[HSE12] CdMg4O6Zn (C2, No. 5), -1% uniaxial strain along [010]: theoretical smallest direct gap = 4.476 eV
[N12-SX] Na2InGaSe4 (I-4): theoretical smallest direct gap = 2.676 eV, hole mass (harmonic mean over directions) = 0.569 m_e
[HSE06+D3(BJ)] alpha-tin monoxide, +3.6% shear strain between [001] and [110]: theoretical smallest direct gap = 2.582 eV [experiment: unstrained SnO (P4/nmm): smallest direct gap = 2.27 eV]
[N12-SX] As2SSe2 (R-3m, No. 166), at 8 GPa: theoretical smallest direct gap = 0.355 eV
[QSGW] H2Mg2O3 (P-3m1, No. 164): theoretical smallest direct gap = 8.226 eV
[GW (G0W0 from PBEsol)] bcc argon: theoretical smallest direct gap = 13.41 eV [experiment: Ar (Fm-3m): band gap = 14.15 eV]
[HSE06@PBE] GeSi2O6 (C222), +1.6% biaxial strain in the (001) plane, other dimensions held: theoretical smallest direct gap = 6.545 eV
[HSE06] ordered Sr0.5Ca0.5SnO3 (Pmn21, No. 31): theoretical smallest direct gap = 3.847 eV
[HSE06] F2H4LuSc (I4/mmm, No. 139): theoretical smallest direct gap = 3.858 eV
[HSE06] AsHSr (R3m, No. 160), -0.75% biaxial strain in the (0001) plane: theoretical smallest direct gap = 2.395 eV, hole mass (harmonic mean over directions) = 0.272 m_e, median energy of the optical transitions = 5.315 eV, energy relative to the unstrained cell = 0.658 meV/atom, mean in-plane stress, positive in tension = -0.566 GPa
[r²SCAN+D4] C4H10N2S4 (P21/c, No. 14), +3% shear strain between [010] and [001]: theoretical smallest direct gap = 0.843 eV
[PBEsol] Cd6S5Te (R3), at 6 GPa: theoretical smallest direct gap = 1.015 eV
[HSE06+D3(BJ)] Hf3PtS8 (P-3m1, No. 164), on the lattice of Hf3PtSe8: theoretical smallest direct gap = 2.087 eV
[HSE06+D3] BrI2NbO (C2/m, No. 12), at 1 GPa: theoretical smallest direct gap = 1.514 eV
[rev-vdW-DF2] HfZr3S3Se5 (Cm): theoretical smallest direct gap = 0.388 eV
[SCAN] HgSe2Te4Zn5 (P3m1, No. 156) (remark: doubtful: the gap is so narrow that the bands may be crossed or inverted): theoretical smallest direct gap = 0.090 eV
[mTASK] α-sodium monouranate, +3% shear strain between [100] and [010]: theoretical smallest direct gap = 2.443 eV
[GW (G0W0 from r²SCAN)] OSSr (Imm2, No. 44), on the lattice of CaSO: theoretical smallest direct gap = 3.592 eV
[HSE06] ordered Hg0.25Zn0.75S0.5Se0.5 (Pmm2, No. 25): theoretical smallest direct gap = 1.635 eV, shear modulus (Hill average) = 26.70 GPa, Young's modulus (Hill average) = 70.40 GPa, Poisson's ratio (Hill average) = 0.318, longitudinal speed of sound in a polycrystal = 4.229 km/s, transverse speed of sound in a polycrystal = 2.183 km/s
[HSE06] F6Rb3Sb (R3, No. 146), +2% biaxial strain in the (0001) plane, other dimensions held: theoretical smallest direct gap = 5.726 eV, energy relative to the unstrained cell = 2.661 meV/atom, mean in-plane stress, positive in tension = 1.165 GPa
[HSE06+D3(BJ)] C10H10F6IN2P (C2/m, No. 12), -1% biaxial strain in the (100) plane: theoretical smallest direct gap = 4.695 eV
[PBEsol] Ca2HgO2I2 (C2/m): theoretical smallest direct gap = 2.626 eV
[HSE06] Cs2PdHgBr6 (I4/mmm): theoretical smallest direct gap = 2.628 eV
[GW (G0W0 from HSE06)] AgAlMgSe3 (Cm, No. 8): theoretical smallest direct gap = 2.479 eV